Simulation summary

half-Heusler MnIrSn / GGA-PBEsol / mean atomic volume 18.6 Å³/atom [expt.: volume = 19.69 Å³/atom (diffraction)]
Ge2SeO3 (P21) / HSE06 hybrid DFT / mean atomic volume 18.9 Å³/atom
Ba3Zn4Ge2 (barium zinc germanide) (C2/m) / GGA-PBEsol / mean atomic volume 26.7 Å³/atom
CdAl4Sb2As2Se (Pm) / GGA-PBEsol / mean atomic volume 26.3 Å³/atom
ZrTa2MoSiGe (C2) / PET-OMAD-S (machine-learned potential) / mean atomic volume 16.5 Å³/atom
infinite-layer barium cuprate / GGA-PBEsol / mean atomic volume 14.7 Å³/atom
Ti2VPd (Ama2) / r2SCAN meta-GGA / mean atomic volume 15.1 Å³/atom
BaTa3NbO6 (Pmmm) / GGA-PBEsol / mean atomic volume 12.8 Å³/atom
intermetallic Hf3TiCr2Ir2 (I4mm) / optPBE-vdW / mean atomic volume 16.5 Å³/atom
Be2Zn3SSe4 (Cm) / HSE06 hybrid DFT / mean atomic volume 19.9 Å³/atom
Ca4NiS6 (calcium nickel sulfide) (R-3c) / r2SCAN meta-GGA / mean atomic volume 21.0 Å³/atom
In4Sb2Te9 (C2/m) / rev-vdW-DF2 / mean atomic volume 32.0 Å³/atom
CaMgTe2O8 (P-3m1) / vdW-DF3-opt1 / mean atomic volume 15.3 Å³/atom
Ba2Mg2AsPH2 (P31m) / mBEEF / mean atomic volume 22.3 Å³/atom
Ni3Zn3Ga (R-3m) / MACE-MPA-0 (machine-learned potential) / mean atomic volume 13.5 Å³/atom
Ba3Mg3Au6Zn2Cd (C2) / GGA-PBEsol / mean atomic volume 23.8 Å³/atom
TaPt4 (I4/m) / r²SCAN+SOC / mean atomic volume 15.5 Å³/atom
SrCaAuO2Cl (P2/m) / SevenNet-l3i5 (machine-learned potential) / mean atomic volume 21.1 Å³/atom
Hg4Mg8Te7SSe4 (P3m1) / GGA-PBEsol / mean atomic volume 30.6 Å³/atom
intermetallic HfZrAg2 (P4mm) / r2SCAN meta-GGA / mean atomic volume 19.7 Å³/atom
Y2CSe (R-3m) / r2SCAN meta-GGA / mean atomic volume 20.2 Å³/atom
ilmenite-type magnesium titanate / HSE06 hybrid DFT / mean atomic volume 10.2 Å³/atom [expt.: volume = 10.26 Å³/atom (diffraction)]
CuCNSe (R3m) / PET-OMat-S (machine-learned potential) / mean atomic volume 20.2 Å³/atom
InS (I4/mcm) / HSE06 hybrid DFT / mean atomic volume 25.9 Å³/atom [expt.: InS (Pnnm): volume = 23.29 Å³/atom (diffraction)]
zinc-blende ZnS (F-43m) / HSE06 hybrid DFT / mean atomic volume 20.0 Å³/atom [expt.: volume = 20.51 Å³/atom (diffraction)]
Y3CTe (Cmcm) / PET-MAD-S 1.6 (machine-learned potential) / mean atomic volume 23.5 Å³/atom
VSn2Se6 (C2/m) / r²SCAN+D3(BJ) / mean atomic volume 24.2 Å³/atom
Au3SnSb2 (gold tin antimonide) (Fmmm) / HISS / mean atomic volume 23.1 Å³/atom
Rh4Ni (I4/mmm) / r2SCAN meta-GGA / mean atomic volume 13.1 Å³/atom
intermetallic Nb4Cu8Al3Ga (I4/mmm) / BEEF-vdW / mean atomic volume 14.4 Å³/atom
Hf2Zn (I4/mmm) / r2SCAN meta-GGA / mean atomic volume 19.5 Å³/atom
intermetallic Ba2ZnAl2 (Immm) / GGA-PBEsol / mean atomic volume 30.4 Å³/atom